tungsten [Im-3m] by PET-OMAD-S (machine-learned potential) → volume per atom 15.7 Å3/atom; vs observed: volume 15.85 Å³/atom (298 K, diffraction)
tetragonal strontium carbide by MACE-MPA-0 (machine-learned potential) → volume per atom 18.9 Å3/atom; vs observed: volume 19.09 Å³/atom (diffraction)
AlN₃Sc₂ [P-3m1], +3% biaxial strain parallel to (10-10) by PET-OMat-S (machine-learned potential) → volume per atom 11.0 Å3/atom
hexagonal lanthanum bromide by DFT-PBEsol → volume per atom 30.2 Å3/atom; vs observed: volume 30.98 Å³/atom (diffraction)
AuSn3 [Pm-3m] by DFT-PBE → volume per atom 25.0 Å3/atom
CCaP₂ [R-3m] by PET-OMat-S (machine-learned potential) → volume per atom 27.5 Å3/atom
rock-salt ScS [Fm-3m] by MACE-MPA-0 (machine-learned potential) → volume per atom 17.6 Å3/atom; vs observed: volume 17.23 Å³/atom (diffraction)
L11 CuPt [R-3m], 1.5 GPa by DFT-PBEsol → volume per atom 13.3 Å3/atom
PtRhTi₂ [P4/mmm] by PET-OMat-S (machine-learned potential) → volume per atom 15.5 Å3/atom
zinc-blende GaAs [F-43m], +3% uniaxial strain along [001] by Tersoff (force field) → volume per atom 22.9 Å3/atom; vs observed: unstrained GaAs (F-43m): volume 22.59 Å³/atom (diffraction)
ZnO [F-43m], -1% biaxial strain in the (111) plane by DFT-PBEsol → volume per atom 11.7 Å3/atom; vs observed: unstrained ZnO (P63mc): volume 11.90 Å³/atom (293 K, diffraction)
L12 LaTl₃ by DFT-PBE → volume per atom 29.5 Å3/atom
hcp Li [P63/mmc] by DFT (LDA) → volume per atom 19.1 Å3/atom; vs observed: volume 21.34 Å³/atom (78 K, diffraction)
HfSnO4 [I41/amd] by DFT-r2SCAN → volume per atom 12.9 Å3/atom
ordered Ga₀.₅Al₀.₅Sb [P-4m2] by DFT-PBEsol → volume per atom 29.0 Å3/atom
calcite calcium carbonate [R-3c] by rSCAN → volume per atom 12.2 Å3/atom; vs observed: volume 12.22 Å³/atom (diffraction)
AlCNb₂ MAX phase [P6₃/mmc] by DFT-r2SCAN → volume per atom 14.5 Å3/atom
Al₂TaTi [Pmmm] by DFT-PBE → volume per atom 16.5 Å3/atom
scheelite-type PbWO4 [I41/a] by DFT (LDA) → volume per atom 14.1 Å3/atom; vs observed: volume 15.04 Å³/atom (290 K, diffraction)
BInPSb [R3m], -1.5% biaxial strain parallel to (0001) by vdW-DF-C09 → volume per atom 21.6 Å3/atom
cadmium diarsenide [I4₁22], 1.5 GPa by PET-MAD-S 1.6 (machine-learned potential) → volume per atom 24.7 Å3/atom
Al₂GaN₃ [P3m1], -3% biaxial strain parallel to (0001) by DFT-PBE → volume per atom 10.5 Å3/atom
AlB2-type YB2 [P6/mmm] by SevenNet-l3i5 (machine-learned potential) → volume per atom 12.2 Å3/atom; vs observed: volume 11.98 Å³/atom (diffraction)
AlRu₃ [Immm] by PET-OMat-S (machine-learned potential) → volume per atom 13.7 Å3/atom
antiperovskite NSbSr₃, 3 GPa by rev-vdW-DF2 → volume per atom 26.6 Å3/atom
Li₂MgO₂ [P-3m1] by PBE+D4 → volume per atom 8.6 Å3/atom
hcp Ag [P63/mmc] by WC → volume per atom 16.7 Å3/atom; vs observed: volume 17.81 Å³/atom (diffraction)
calcium selenide [P6₃/mmc] by DFT-PBEsol → volume per atom 31.1 Å3/atom
CrB-type tantalum monoboride by DFT-r2SCAN → volume per atom 11.2 Å3/atom; vs observed: volume 11.21 Å³/atom (diffraction)
TaRhAl2 [P4/mmm] by DFT-PBE → volume per atom 15.5 Å3/atom
GaN₂Y [P-4m2] by DFT (LDA) → volume per atom 14.2 Å3/atom
Ga4As3Sb [I-42m] by GFN1-xTB (tight binding) → volume per atom 25.3 Å3/atom